{"compound": "GaCl2I", "space_group": "C2/m", "method": "rVV10", "remark": "without LO-TO splitting", "maximum zone-center phonon frequency (no LO-TO splitting) [cm^-1]": 382}
{"compound": "SiGe", "space_group": "R-3m", "system": "+3% biaxial strain in the (11-20) plane, other dimensions held", "method": "r2SCAN meta-GGA", "remark": "without LO-TO splitting", "maximum zone-center phonon frequency (no LO-TO splitting) [cm^-1]": 468, "experimental value": "Si0.5Ge0.5 (diamond-type random alloy, Fd-3m): highest zone-centre phonon = 490 cm⁻¹ (film, 300 K, Raman scattering)"}
{"compound": "orthorhombic Cu6 S4 Se4 Sn1 W1", "space_group": "Imm2", "method": "PET-MAD-S 1.6 (machine-learned potential)", "remark": "without LO-TO splitting", "maximum zone-center phonon frequency (no LO-TO splitting) [cm^-1]": 413}
{"compound": "rock-salt zirconium(IV) carbide", "system": "(110)-plane biaxial strain: +3%, cell clamped out of plane", "method": "DFT-LDA", "remark": "without LO-TO splitting", "maximum zone-center phonon frequency (no LO-TO splitting) [cm^-1]": 427, "experimental value": "unstrained ZrC (Fm-3m): zone-centre TO phonon = 13 THz (zone-centre optical mode, TO and LO not distinguished)"}